First-principles data

| formula | symmetry | case | theory | photon energy at which the absorption coefficient reaches 10 μm⁻¹ [eV] | reflectance at 589 nm [%] | index of refraction n for 589 nm light | extinction coefficient k at 589 nm | index of refraction n for 193 nm light | extinction coefficient k at 193 nm | observed |
|---|---|---|---|---|---|---|---|---|---|---|
| Ag2HfTeO6 | R3, No. 146 | - | GGA-PBEsol | 2.205 | 19.61 | 2.514 | 0.401 | 2.142 | 0.736 | - |
| BaTaSbO6 | P312, No. 149 | - | HSE | 5.569 | 9.374 | 1.883 | 0.000 | 2.219 | 0.474 | - |
| K2NaYCl6 | R-3, No. 148 | (0001)-plane biaxial strain: +3% | LC-ωPBE | 12.03 | 3.377 | 1.450 | 0.000 | 1.510 | 0.000 | - |
| SrPbGeSe4 | Ama2 | +3.6% shear strain between [100] and [010] | MN12-SX | 2.694 | 26.30 | 3.106 | 0.001 | 1.975 | 1.980 | - |
| ScAl4N5 | Immm | -2.4% biaxial strain in the (001) plane | r²SCAN | 4.433 | 17.80 | 2.460 | 0.001 | 2.652 | 0.681 | Al0.8Sc0.2N (wurtzite, P63mc): refractive index 2.124 (film, at 1550 nm, in the basal plane, prism coupling) |
| HfPtS3Te | P3m1 | +4.5% uniaxial strain along [0001], other dimensions held | TPSS | 1.352 | 36.16 | 3.482 | 1.315 | 1.877 | 2.019 | - |
| Ag2GeSTe2 | Cmc21, No. 36 | -0.8% [100] uniaxial strain | r²SCAN | 0.964 | 30.25 | 2.924 | 1.171 | 1.795 | 1.998 | - |
| SbGaO2Se | P4mm, No. 99 | - | r2SCAN0 | 3.855 | 20.80 | 2.677 | 0.000 | 2.583 | 1.772 | - |
| Zn3Se2Te | I-4m2, No. 119 | +3% [100] uniaxial strain, lateral dimensions fixed | HSE | 3.410 | 21.62 | 2.737 | 0.046 | 2.332 | 2.479 | - |
| In3Ga4AlP8 | Pm, No. 6 | - | GW (G0W0 from r2SCAN) | 3.328 | 26.99 | 3.163 | 0.021 | 2.117 | 2.928 | - |
| Sr4Hf4O11 | Amm2 | - | GGA-PBEsol | 2.727 | 15.94 | 2.288 | 0.275 | 2.462 | 1.198 | - |
| Ti4Co3IrSb4 | P-43m, No. 215 | - | GW (G0W0 from HSE06) | 2.563 | 42.66 | 4.767 | 0.018 | 2.114 | 2.341 | - |